According to rVV10, CrPO$_{5}$ (P4/n) has an atomic volume of 11.4 A^3/atom.

Experimentally, LiOH (P4/nmm) has a volume of 9.08 Å³/atom (diffraction). According to AM05, LiOH (Ama2) has an atomic volume of 7.8 A^3/atom.

At the r2SCAN+rVV10 level, HfNiPdSn (F$\bar{4}$3m) shows an atomic volume of 16.3 A^3/atom.

According to HSE06, RhPSe (P2$_{1}$3) has an atomic volume of 16.1 A^3/atom.

Experiment gives Cu3Sn (Cmcm) a volume of 14.29 Å³/atom (293 K, diffraction). According to r²SCAN, Cu$_{3}$Sn (Pm$\bar{3}$m) has an atomic volume of 14.1 A^3/atom.

According to PBEsol, HfV$_{8}$MoW$_{2}$ (P3m1) has an atomic volume of 14.3 A^3/atom.

At the MS-B86bl level, In$_{4}$AlAsSb$_{4}$ (I$\bar{4}$m2) shows an atomic volume of 33.1 A^3/atom.

At the PBEsol level, Ni$_{12}$ZnGe$_{3}$ (Im$\bar{3}$m) shows an atomic volume of 10.9 A^3/atom.

Experimentally, BiFeO3 (R3c) has a volume of 12.48 Å³/atom (diffraction). At the PET-OMat-S (machine-learned potential) level, β-BiFeO3 (Pnma) (remark: not the ground state) shows an atomic volume of 12.4 A^3/atom.

According to PBEsol, NaAcPb2S4 (#119) has an atomic volume of 25.9 A^3/atom.

At the PBEsol level, Ni$_{7}$PdCu$_{2}$Ag$_{2}$ (P1) shows an atomic volume of 12.0 A^3/atom.

According to PBEsol, Cd$_{2}$HgSeTe$_{2}$ (Cm) has an atomic volume of 32.2 A^3/atom.

At the SG4 level, TiNb2Si6 (C222) shows an atomic volume of 14.1 A^3/atom.

According to PBEsol, Hf6GaSb2 (P-62m) has an atomic volume of 20.6 A^3/atom.

According to r²SCAN, Y$_{7}$ScO$_{12}$ (Pm) has an atomic volume of 12.6 A^3/atom.

At the HSE06 level, MnRu$_{2}$RhGa$_{2}$ (C2/m) (remark: not the ground state) shows an atomic volume of 13.6 A^3/atom.